{"formula": "CSi2N4", "sg": "P21/m", "case": "+1% uniaxial strain along [010]", "xc": "MACE-MPA-0 (machine-learned potential)", "softest optical mode frequency at q = 0 (negative if unstable) [cm-1]": -350.6}
{"formula": "Na₃N", "sg": "P6₃/mmc", "xc": "HSE", "computed lowest direct band-gap energy E_dir [eV]": 0.154}
{"formula": "FeVO4", "sg": "Cmmm", "lab value": "FeVO4 (Cmcm): volume 11.86 Å³/atom (diffraction)", "xc": "GGA-PBEsol", "V/N [Å^3/atom]": 9.1}
{"formula": "Sn2WMoSe8", "sg": "Imm2", "case": "-2.4% uniaxial strain along [001]", "xc": "r²SCAN+rVV10", "V/N [Å^3/atom]": 22.9}
{"formula": "MoPI", "sg": "P6̄m2", "xc": "optB88-vdW", "formation enthalpy [eV atom⁻¹]": -0.01}
{"formula": "Zn₄ScNaAs₄", "sg": "P2/m", "xc": "r²SCAN", "remark": "doubtful: the gap is so narrow that the bands may be inverted", "m_e* [mₑ]": 0.33}
{"formula": "In₄ScY₃B₄N₁₂", "sg": "P3m1", "xc": "PET-MAD-S 1.6 (machine-learned potential)", "arithmetic mean of the Voigt and Reuss shear moduli [GPa]": 50.32, "polycrystalline Young's modulus (Hill) [GPa]": 126.8, "C11 [GPa]": 204.8, "C12 [GPa]": 70.22, "C13 [GPa]": 53.56, "C33 [GPa]": 93.80}
{"formula": "Al₈Te₂Se₃S₃", "sg": "Cm", "case": "-2.25% biaxial strain in (100), no Poisson relaxation", "xc": "PBE0@PBE", "computed E_g [eV]": 2.22}